{"compound": "Cu4HN", "space_group": "P-43m", "system": "+2.4% biaxial strain in the (001) plane, other dimensions held", "method": "mBJ", "remark": "doubtful: the gap is so narrow that the bands may be crossed or inverted", "calculated direct gap E_g,dir [eV]": 0.122}
{"compound": "Ga2InN3", "space_group": "P3m1", "system": "+1% biaxial strain in the (0001) plane", "method": "HSE06@PBE", "calculated direct gap E_g,dir [eV]": 1.398}
{"compound": "BN (boron nitride)", "system": "atomically thin sheet", "method": "HSE06 hybrid DFT", "calculated direct gap E_g,dir [eV]": 6.097}
{"compound": "cubic perovskite AlBiO3", "space_group": "Pm-3m", "system": "at 2.5 GPa", "method": "HSE06+D3(BJ)", "calculated direct gap E_g,dir [eV]": 2.954}
{"compound": "SSeZr", "space_group": "P-3m1", "method": "PBE+D3(BJ)", "remark": "doubtful: the gap is so narrow that the bands may be crossed or inverted", "calculated direct gap E_g,dir [eV]": 0.654}
{"compound": "PbSnO3 (lead metastannate)", "space_group": "Amm2", "method": "optB88-vdW", "calculated direct gap E_g,dir [eV]": 1.443, "expt.": "PbSnO3 (Fd-3m): band gap 2.8 eV (powder, UV-vis diffuse reflectance)"}
{"compound": "ordered Sn0.5Ge0.5O2", "space_group": "Pmn21", "system": "+4.5% uniaxial strain along [100], other dimensions held", "method": "revPBE+D3(BJ)", "calculated direct gap E_g,dir [eV]": 0.404}
{"compound": "CdO2Pb", "system": "atomically thin sheet", "method": "DFT (PBE)", "calculated direct gap E_g,dir [eV]": 2.818}